Calculated properties

LaPdGaZn (R3m)
functional: r2SCAN meta-GGA
bulk resistivity at room temperature: 64.8 μΩ-cm

MgWO4 (magnesium tungsten oxide) (I41/a)
functional: r2SCAN meta-GGA
orientationally averaged electronic relative permittivity εr,∞: 3.995
long-wavelength index of refraction (isotropic average): 1.999
expt.: MgWO4 (P2/c): refractive index 2.016 (at 1064 nm, middle principal value, prisms)

Mo2GaC MAX phase, uniaxially strained by +1% along [1-100]
functional: r2SCAN meta-GGA
DOS within ~0.2 eV of EF: 0.542 states/eV per atom
E(ε) − E(0): 0.828 meV atom⁻¹
tension-positive uniaxial stress: 2.049 GPa

Mo2CuGa (Pmmm), on the lattice of V2CuGa
functional: r2SCAN meta-GGA
remark: without LO-TO splitting
maximum zone-center phonon frequency (no LO-TO splitting): 313 cm^-1

Pt4NiAu (P4/mmm)
functional: DFT-LDA
magnetic moment per atom: 0.07 μ_B/atom

AlPbTe3 (P-31m)
functional: rev-vdW-DF2
remark: without LO-TO splitting
maximum zone-center phonon frequency (no LO-TO splitting): 228 cm^-1

Ti2Ta3VC4 (C2)
functional: HSE06 hybrid DFT
average volume per atom: 12.2 Å3/atom

HfZr2PbO8 (I-42m)
functional: HSE06 hybrid DFT
calculated minimum direct energy gap: 3.640 eV

TaAu (P4/mmm)
functional: HISS
DOS within ~0.2 eV of EF: 0.471 states/eV per atom
average electron speed at the Fermi level: 8.151 10⁵ m/s

Ta2Nb4Mo3W3 (I4/mmm)
functional: r2SCAN meta-GGA
DOS within ~0.4 eV of EF: 0.729 states/eV per atom
maximum zone-centre vibrational frequency of the computational cell: 249.0 cm^-1
ΔE_mix vs. P4/mmm TaNb2Mo3 and P4/mmm TaNb2W3: 0.702 meV atom⁻¹

Ti2CoP (Amm2)
functional: SevenNet-0 (machine-learned potential)
average volume per atom: 13.8 Å3/atom

Cu2CdSnS2Te2 (Fmm2), at 1 GPa
functional: DFT (PBEsol)
remark: without LO-TO splitting
maximum zone-center phonon frequency (no LO-TO splitting): 293 cm^-1

LaAgZn2 (R-3m)
functional: DFT (PBEsol)
direction-averaged ρλ: 12.97 10⁻¹⁶ Ω m²
resistivity–mean free path product in the basal plane: 11.35 10⁻¹⁶ Ω m²
ρλ figure of merit for c-axis transport: 18.15 10⁻¹⁶ Ω m²
Poisson's ratio νH in the Hill approximation: 0.362
longitudinal wave velocity of the polycrystalline aggregate: 3.547 km s⁻¹
vt (polycrystal): 1.650 km s⁻¹

Al3PAs2 (I4/mmm)
functional: LAK
calculated band-gap energy: 0.00 eV

MgScCu2 (Fm-3m)
functional: DFT (PBEsol)
DOS within ~0.2 eV of EF: 0.676 states/eV per atom
average electron speed at the Fermi level: 4.976 10⁵ m/s
Voigt–Reuss–Hill shear modulus: 41.03 GPa
Young's modulus (Voigt–Reuss–Hill average): 106.7 GPa
elastic stiffness coefficient c11: 122.7 GPa
elastic stiffness coefficient c12: 71.94 GPa

ZrSnTe4 (P3m1)
functional: HSE06+D3(BJ)
lowest Γ-point phonon frequency excluding acoustic modes (imaginary reported as negative): 24.91 cm^-1